DFT results

With PBEsol+SOC, we obtain for CaFe$_{5}$ [P6/mmm] a computed band gap of 0.00 eV.

With HSEsol, we obtain for PuS [P63/mmc] (started as NiAs type) a computed band gap of 0.00 eV. In experiments on PuS (Fm-3m), the band gap is 0.24 eV.

Calculations on PdO2F [C2221] (-1.5% biaxial strain in the (010) plane) with r²SCAN yield a computed band gap of 0.00 eV.

Calculations on Cu$_{2}$Se$_{3}$Si [Cc] (+1.5% biaxial strain parallel to (100)) with LC-ωPBE yield a computed band gap of 6.04 eV.

With HSE06, we obtain for AgHfPd [I4mm] (+0.5% [110] uniaxial strain) a computed band gap of 0.00 eV.

Calculations on Cd3ZnS4 [R-3m] (at 4 GPa) with HSE06 yield a computed band gap of 1.08 eV.

With HSE06, we obtain for BaAs2O6 [C2/c] (+0.75% uniaxial strain along [001]) a computed band gap of 4.97 eV.

With HSE06, we obtain for thortveitite-type indium germanate [C2/m] (-2.4% biaxial strain parallel to (100)) a computed band gap of 4.01 eV. Experimentally, unstrained In2Ge2O7 (C2/m) has a band gap of 4.43 eV.

With SCAN+rVV10, we obtain for tantalum phosphide [I4$_{1}$md] (+2% [001] uniaxial strain) a computed band gap of 0.00 eV. As measured, unstrained TaP (I41md) has a band gap of 0 eV (metallic, no gap).

Calculations on Pb2CoTeO6 [R-3] (+1.2% uniaxial strain along [0001]) with GGA-PBEsol (remark: doubtful: the gap is so narrow that the bands may be crossed or inverted) yield a computed band gap of 0.10 eV.

With HSE06, we obtain for AlGaMg$_{6}$Pd$_{2}$ [Pmm2] (+1% [010] uniaxial strain) a computed band gap of 0.00 eV.

Calculations on Co$_{4}$CuMo [I422] with r²SCAN yield a computed band gap of 0.00 eV.

With GGA-PBEsol, we obtain for α-bismuth ferrite (+4.5% shear, axes [1-100] and [0001]) a computed band gap of 0.82 eV.

Calculations on AuBr$_{6}$Cu [R-3] (-1% biaxial strain parallel to (0001)) with GGA-PBEsol yield a computed band gap of 0.00 eV.

Calculations on Hg$_{2}$S$_{2}$Te$_{3}$Zn$_{3}$ [R3m] (-3% [1-100] uniaxial strain) with r²SCAN yield a computed band gap of 0.00 eV.

With HSE06, we obtain for LuNdO$_{2}$ [R-3m] a computed band gap of 0.00 eV.

Calculations on tetragonal RhTi (-1.5% [001] uniaxial strain) with TM yield a computed band gap of 0.00 eV. Experiment gives unstrained RhTi (phase not stated) a band gap of 0 eV (a metal, no gap).

With HSE06, we obtain for CuO [C2/m] (remark: doubtful) a computed band gap of 0.67 eV.

With r²SCAN, we obtain for O$_{6}$PbSnTi$_{2}$ [Fm-3m] (under 8 GPa pressure) a computed band gap of 1.47 eV.

Calculations on Ag$_{3}$CuSr$_{4}$Zn$_{2}$ [Cm] (+1% biaxial strain parallel to (001)) with HSE06 yield a computed band gap of 0.00 eV.

Calculations on Heusler Co$_{2}$MnSb with HSE06 yield a computed band gap of 0.00 eV.

With HSE06, we obtain for AuBa$_{2}$Pd$_{4}$Sb$_{3}$ [P-4m2] a computed band gap of 0.00 eV.

With r²SCAN+rVV10, we obtain for TaMo3Rh2Co2 [Fmm2] a computed band gap of 0.00 eV.

With PBEsol+D3(BJ), we obtain for AsHgSb [P3m1] a computed band gap of 0.00 eV.